Calculated properties

Compound & Space group & Theory & Remark & Result & expt. \\
\hline
SnCdCu$_2$SeS$_3$ & Cm & r2SCANh & - & heat of formation -0.5 eV per atom & - \\
ZrTi3Ge2 & I4mm & r²SCAN & - & largest atomic magnetic moment 0.72 μ_B; magnetisation μ$_{0M}$ 0.00 T; magnitude of the spin polarisation P at the Fermi energy 0.00 %; lowest energy among non-FM spin configurations, referenced to FM -9 meV per magnetic atom & - \\
normal spinel zinc ferrite & - & r²SCAN & - & B$_0$ 183 GPa & bulk modulus = 174 GPa (powder, synchrotron X-ray diffraction in He or Ne) \\
PtScSi & Pnma & r²SCAN & - & ρ(300 K) 31 μΩ·cm & - \\
MoY$_2$O$_5$ & Pnma & r2SCAN+U & the magnetic order is undecided & magnetic moment per atom 0.2 μB per atom & - \\
indium monotelluride & Fm$\bar{3}$m & r2SCAN+rVV10 & - & plasma energy along the a direction 6.77 eV; Drude plasma frequency for E ∥ b 6.77 eV; plasma frequency for light polarized along c 6.77 eV; largest principal value of the plasma frequency tensor 6.77 eV & - \\
IrNiO$_4$ & Cmmm & r2SCAN+DMFT at 600 K with no U on the anions & - & ∫σ$_{DMFT}$(ω)dω/∫σ$_{band}$(ω)dω for ħω below 0.5 eV 57 %; daylight transmittance at a film thickness of 10 nm from dynamical mean-field theory 38.9 %; DMFT-calculated solar-weighted absorptance of the optically smooth metal 56 %; α(633 nm) from DMFT 43.8 per μm; reflectance at a wavelength of 633 nm from dynamical mean-field theory 40 %; E$_g$ from paramagnetic DMFT optics 0.0 eV & - \\
BaLu2O4 & Pnma & r2SCANh & - & calculated VBM–CBM gap 4.5 eV & - \\
In$_2$AsP & I$\bar{4}$2d & HSE06+D3 & - & volume 26 Å^3/atom & - \\
Zn$_4$CuPt$_3$ & I4/mmm & r²SCAN & - & volume 14 Å^3/atom & - \\
GaSc$_3$N$_2$ & P6$_3$/mmc & GGA-PBEsol & - & electrical resistivity due to phonon scattering at room temperature along the least resistive direction 20.83 μΩ·cm; maximum-to-minimum directional resistivity ratio 12.46; resistivity due to phonon scattering at 77 K, calculated with Ziman's formula 6.01 μΩ·cm; temperature coefficient of the phonon-limited resistivity at room temperature 0.362 % per K; Drude transport lifetime τ$_{tr}$ at room temperature 9.8 fs; PBEsol plasma energy 4.08 eV & - \\
VCa$_2$O$_3$ & P$\bar{3}$m1 & HSE & - & κ-weighted median phonon MFP (HSE06, BTE, 300 K) 31.4 nm; 4-phonon scattering normalised by total scattering for heat-transporting modes at room temperature (phonon Boltzmann equation, HSE06 hybrid DFT) 6.8 % & - \\